Formula & Space group & System & Theory & Remark & Atomic volume [Å³ per atom] & experimental value \\
\hline
MgIrRhAl & F-43m & +2% biaxial strain in the (001) plane & SOGGA & - & 14.0 & - \\
Mg2ZnGe2O7 & P-421m & - & MACE-MPA-0 (machine-learned potential) & - & 12.9 & - \\
C$_{28}$H$_{30}$O$_{2}$S$_{2}$ & P-1 & - & rVV10 & - & 9.2 & volume 9.95 Å³/atom (293 K, diffraction) \\
rock-salt CdTe & Fm-3m & (110) biaxial strain, ε = +0.75% & DFT (PBEsol) & - & 27.3 & unstrained CdTe (F-43m): volume 34.01 Å³/atom (diffraction) \\
calcium magnesium germanide (CaMg$_{2}$Ge$_{2}$) & I4/mmm & - & DFT-LDA & - & 21.1 & - \\
Ag$_{2}$GeSTe$_{2}$ & Cmc2$_{1}$ & -1.6% uniaxial strain parallel to [100] & r2SCAN meta-GGA & - & 27.8 & - \\
In$_{3}$AlNAs$_{3}$ & P3m1 & - & r2SCAN+SOC & - & 23.6 & - \\
MoReTe4 & P-6m2 & - & rev-vdW-DF2 & - & 25.5 & - \\
Nb$_{2}$MoNi intermetallic & P4/mmm & - & PET-OMat-S (machine-learned potential) & - & 15.8 & - \\
Zr$_{2}$Mo$_{2}$C$_{3}$N & R-3m & - & SCAN+rVV10 & - & 11.5 & - \\
chalcopyrite CuInTe$_{2}$ & - & -1.5% uniaxial strain parallel to [001] & r2SCAN meta-GGA & - & 30.2 & unstrained CuInTe2 (I-42d): volume 29.33 Å³/atom (diffraction) \\
MoCo$_{7}$ intermetallic & P-6m2 & - & EAM (force field) & - & 11.7 & - \\
Cr$_{6}$CoNi intermetallic & P-6m2 & - & DFT (PBEsol) & - & 11.0 & - \\
titanium gallium nitride (Ti$_{6}$GaN) & R-3 & - & r2SCAN meta-GGA & - & 15.2 & - \\
Zn$_{2}$SeTe & P-4m2 & - & PET-MAD-S 1.6 (machine-learned potential) & - & 25.6 & - \\
cadmium mercury telluride (CdHg$_{3}$Te$_{4}$) & R3m & - & LAK & - & 37.9 & - \\
Ge$_{2}$Te$_{5}$ & C2/m & - & PET-OMat-S (machine-learned potential) & - & 33.6 & - \\
hafnium titanium selenide (HfTi$_{3}$Se$_{8}$) & C2/m & at a pressure of 1 GPa & GFN1-xTB (tight binding) & doubtful: it relaxed to a cell whose proportions differ from the given one's by over 8% & 20.1 & - \\
zinc phosphide (ZnP$_{2}$) & R3m & - & rev-vdW-DF2 & - & 16.1 & ZnP2 (P43212): volume 19.82 Å³/atom (diffraction) \\
CuCAsS & R3m & - & mBEEF & - & 21.1 & - \\
CrPd$_{2}$ intermetallic & Fmmm & - & r2SCAN meta-GGA & - & 14.6 & - \\
FeCo$_{10}$Ni intermetallic & Pmm2 & at a pressure of 10 GPa & DFT (PBEsol) & - & 10.0 & - \\
LuPt2Al2 & P4/nmm & -1% uniaxial strain along [110] & DFT (PBEsol) & - & 17.5 & - \\
Ta$_{2}$RhAuCo$_{2}$Cd$_{2}$ & P-4m2 & (110) biaxial strain, ε = +2% & PET-OMat-S (machine-learned potential) & - & 16.3 & - \\